MACE-MPA-0+D3(BJ) (machine-learned potential) predicts that rhombohedral Al$_2$LaO$_6$Sc [R3, no. 146] has a V/N of 10.5 Å^3/atom.
PET-OMat-S (machine-learned potential) gives TaIrCoAl [P4mm] a V/N of 14.0 Å^3/atom.
Stillinger-Weber (force field) predicts that tetragonal Cd$_2$HgTe$_3$ [I$\bar{4}$m2, no. 119] has a V/N of 33.9 Å^3/atom.
PBE predicts that hexagonal barium chloride has a V/N of 30.2 Å^3/atom. In experiments on BaCl2 (Fm-3m), the volume is 32.95 Å³/atom (diffraction).
PET-OMAD-S (machine-learned potential) predicts that YScGaN3 [Imm2] has a V/N of 11.7 Å^3/atom.
PBE predicts that orthorhombic BCoFe [Ima2, no. 46] (-2% biaxial strain in the (001) plane) has a V/N of 8.7 Å^3/atom.
PBE gives orthorhombic strontium stannate (SrSnO$_3$) [Cmcm, no. 63] (at 7.5 GPa) a V/N of 13.1 Å^3/atom. When SrSnO3 (Pnma) at ambient pressure is measured, the volume is 13.13 Å³/atom (diffraction).
PBE gives MgZn4O5 [I-4m2] (-4.5% biaxial strain in the (100) plane) a V/N of 11.8 Å^3/atom.
SevenNet-l3i5 (machine-learned potential) gives monoclinic LuNi$_4$Si$_4$Y [C2/m, no. 12] (+1.5% biaxial strain in the (001) plane) a V/N of 15.0 Å^3/atom.
rigid-ion Morse (force field) predicts that rhombohedral AlFeO$_3$ [R32, no. 155] (at 4 GPa) has a V/N of 8.7 Å^3/atom. In the lab, AlFeO3 (Pna21) at ambient pressure shows a volume of 9.85 Å³/atom (298 K, diffraction).
LDA predicts that cubic CdCs$_2$FeGe$_6$N$_6$ [Fm$\bar{3}$m, no. 225] has a V/N of 28.3 Å^3/atom.
r2SCAN+rVV10 predicts that TiSiC2 [P-6m2] has a V/N of 11.5 Å^3/atom.